Calculated properties

Calculations on rhombohedral TcNa2I6 (R-3, no. 148) with hybrid DFT (HSE06) yield a calculated smallest direct band-gap energy E_g,dir of 1.86 eV.
Calculations on MgTa2Ir3 (P4/mmm) with DFT (r2SCAN) yield an average imaginary part of the interband relative permittivity (800–2500 nm) of 30.
Calculations on orthorhombic In4AgBa (Cmcm, no. 63) with DFT (r2SCAN) yield an electric field gradient V_zz at Ba of 4.26 ×10²¹ V/m², an EFG asymmetry parameter η at the Ba site of 0.43, a Ba quadrupolar coupling constant C_Q (absolute value) of 24.3 MHz, a Ba NQR frequency ν_NQR (highest line) of 12.5 MHz, an electric field gradient V_zz at Ag of -0.25 ×10²¹ V/m² and an EFG asymmetry parameter η at the Ag site of 0.87.
With DFT (r2SCAN), we obtain for Mg2RhGe (P63/mmc) an imaginary part of the interband dielectric function at 3 eV of 8.8 and an imaginary part of the interband dielectric function at 5 eV of 7.5.
Calculations on monoclinic V5O12 (C2, no. 5) with r2SCAN+U yield a fully spin-polarised energy range at the top of the valence band of 1.39 eV and a CBM offset between the two spin channels of 0.05 eV.
Calculations on BaCu2(PO4)2·H2O (P212121) with r2SCAN+U yield a magnetic moment of 0.00 μB/atom.
With DFT (r2SCAN), we obtain for orthorhombic NbZr6Hf (Amm2, no. 38) an E_form of 0.08 eV/atom.
With r2SCAN+rVV10, we obtain for Sn2OF2 (C2/m) an average Sn Bader charge of 1.48 e, an average O Bader charge of -1.30 e and an average F Bader charge of -0.83 e.
With r2SCAN+rVV10, we obtain for rhombohedral Tl2AtBr (R-3m, no. 166) an E_form of -0.74 eV/atom.
Calculations on orthorhombic Sn7Cu2Sr3 (Cmmm, no. 65) with DFT (r2SCAN) yield an electric field gradient V_zz at Cu of -0.78 ×10²¹ V/m², an EFG asymmetry parameter η at the Cu site of 0.51, a Cu quadrupolar coupling constant C_Q (absolute value) of 4.17 MHz and a Cu NQR frequency ν_NQR (highest line) of 2.17 MHz.
With DFT (r2SCAN), we obtain for tetragonal AgRuP (P4/nmm, no. 129) an electric field gradient V_zz at Ru of 2.81 ×10²¹ V/m², an EFG asymmetry parameter η at the Ru site of 0.00, a Ru quadrupolar coupling constant C_Q (absolute value) of 31.3 MHz, a Ru NQR frequency ν_NQR (highest line) of 9.38 MHz, an electric field gradient V_zz at Ag of -10.3 ×10²¹ V/m² and an EFG asymmetry parameter η at the Ag site of 0.00.
With r2SCAN+U, we obtain for orthorhombic WFeBa2O6 (Immm, no. 71) a maximum sphere-projected spin moment of 3.51 μ_B. Experiment gives WFeBa2O6 (I4/m) an ordered moment of 3.49 μB (for Fe, 10 K, neutron powder diffraction).
With r2SCAN+rVV10, we obtain for tetragonal SnBa4P4 (P42/nmc, no. 137) an electric field gradient V_zz at Ba of -6.24 ×10²¹ V/m², an EFG asymmetry parameter η at the Ba site of 0.51, a Ba quadrupolar coupling constant C_Q (absolute value) of 35.6 MHz, a Ba NQR frequency ν_NQR (highest line) of 18.6 MHz, an electric field gradient V_zz at Sn of 0.021 ×10²¹ V/m² and an EFG asymmetry parameter η at the Sn site of 0.00.
Calculations on monoclinic FeHf2P (P21/m, no. 11) with DFT (r2SCAN) yield a magnetic moment of 0.00 μB/atom.
With r2SCAN+rVV10, we obtain for Li2PbGeBr6 (R3) an energy spacing of the two uppermost valence bands of 0.43 eV.
Calculations on I4Cl (P1) with r2SCAN+rVV10 yield an E_hull of 40 meV/atom, a cohesive energy of the solid of 1.49 eV/atom, a crystal density of 4.44 g/cm³ and a ΔE_f with SOC of -0.072 eV/atom.